Calculated properties

Calculations on Se incorporated on the S sublattice (Se$_\text{S}$) in a sheet of silicon(IV) sulfide (1/24 substitution) with PBEsol yield an ionization potential of 5.41 eV.
In the lab, GeSe (orthorhombic (GeS-type, Pnma)) shows an ionisation energy of 5.47 eV (photoemission). Calculations on a two-dimensional structure of alpha-germanium(II) selenide (4-layer) with HSE06@PBE yield an ionization potential of 4.81 eV.
Calculations on a two-dimensional structure of β-plumbous oxide [Pbcm] (2-layer) with PBE+D3(BJ) yield an ionization potential of 4.70 eV.
With PBEsol+D3(BJ), we obtain for the (1 0 0) face of tetragonal GaIn$_{2}$P$_{3}$ [I$\bar{4}$m2] (8.1-Å-thick slab) an ionization potential of 5.08 eV.
Calculations on the (1 0 0) face of orthorhombic Ti$_{2}$ZrHfO$_{8}$ [Imm2] (10.1-Å-thick slab) with SCAN yield an ionization potential of 7.44 eV.
With r²SCAN, we obtain for a (11$\bar{2}$0)-oriented film of ordered Sc$_{0.5}$Al$_{0.5}$N (roughly 9 Å in thickness, a {110} face of the cubic parent, outermost aluminum substituted with gallium) an ionization potential of 4.03 eV.
With PBEsol, we obtain for the (0 0 1) face of diamond-cubic germanium (hydrogen-terminated film, 5.7 Å thick) an ionization potential of 5.10 eV.
Experimentally, AlN (P63mc) has an ionisation energy of 9.5 eV (air-exposed epitaxial film, unchanged after sputter and anneal, synchrotron ARUPS). Calculations on the (1 1 0) face of B1 aluminium nitride (15.7-Å-thick slab) with HSE06 yield an ionization potential of 5.43 eV.
With PBE, we obtain for the (11$\bar{2}$0) face of hexagonal trilithium arsenide [P6/mmm] (4.5-Å-thick slab) an ionization potential of 3.38 eV.
Calculations on a two-dimensional structure of rhombohedral Sn$_{2}$TiS$_{3}$Se$_{3}$ [R3] (thickness 1 layer) with r²SCAN+rVV10 (remark: doubtful) yield an ionization potential of 6.35 eV.
With HSEsol, we obtain for the (11$\bar{2}$0) face of rhombohedral VInC$_{2}$ [R3m] (8.5-Å-thick slab) an ionization potential of 4.50 eV.
When In2O3 (Ia-3) is measured, the ionisation energy is 8.15 eV. Calculations on the (0001) face of corundum-type indium sesquioxide (7.3-Å-thick slab) with HSE06@PBE yield an ionization potential of 7.88 eV.
With PBEsol, we obtain for the (0 1 0) face of orthorhombic ZrGe$_{2}$SiO$_{8}$ [Cmmm] (9.6-Å-thick slab) an ionization potential of 6.92 eV.
With PBEsol, we obtain for the (0 1 0) face of monoclinic ZnCdMgO$_{3}$ [Cm] (5.0-Å-thick slab) an ionization potential of 5.55 eV.
With PBE, we obtain for the (11$\bar{2}$0) face of rhombohedral TiSiC$_{2}$ [R3m] (7.9-Å-thick slab) an ionization potential of 3.94 eV.
With PBEsol, we obtain for the (100) surface of Al4N3F3 [C2] (4.1 Å film) an ionization potential of 4.47 eV.
Calculations on a two-dimensional structure of rhombohedral Bi$_{2}$Te$_{2}$Se [R$\bar{3}$m] (3-layer) with PBE+D3(BJ) yield an ionization potential of 4.99 eV.
Calculations on the (11$\bar{2}$0) face of rhombohedral ordered ZnS$_{0.5}$Se$_{0.5}$ [R3m] (3.9-Å-thick slab) with PBEsol yield an ionization potential of 5.93 eV.
Calculations on the (1 1 0) face of monoclinic gallium orthoniobate [C2/m] (3.6-Å-thick slab) with PBEsol yield an ionization potential of 7.55 eV.
Calculations on the (0 1 0) face of orthorhombic PdSeS [Pca2$_{1}$] (5.7-Å-thick slab) with PBEsol yield an ionization potential of 5.30 eV.
With PBEsol, we obtain for the (1 0 0) face of orthorhombic perovskite strontium hafnium oxide [Pnma] (8.6-Å-thick slab) an ionization potential of 5.87 eV.
Calculations on the (1 0 0) face of monoclinic AlGaS$_{3}$ [C2/m] (7.6-Å-thick slab) with HSE06@PBE yield an ionization potential of 6.89 eV.
Calculations on the (0 1 0) face of orthorhombic ordered Mg$_{0.25}$Cd$_{0.75}$O [Amm2] (8.7-Å-thick slab) with PBEsol (remark: doubtful: the cells may differ in a second way, such as a distortion that only some of them made, so their differences needn't come from the stated change) yield an ionization potential of 5.41 eV.
With PBEsol, we obtain for a two-dimensional structure of Sn$_{3}$MgO$_{4}$ (remark: doubtful) an ionization potential of 5.36 eV.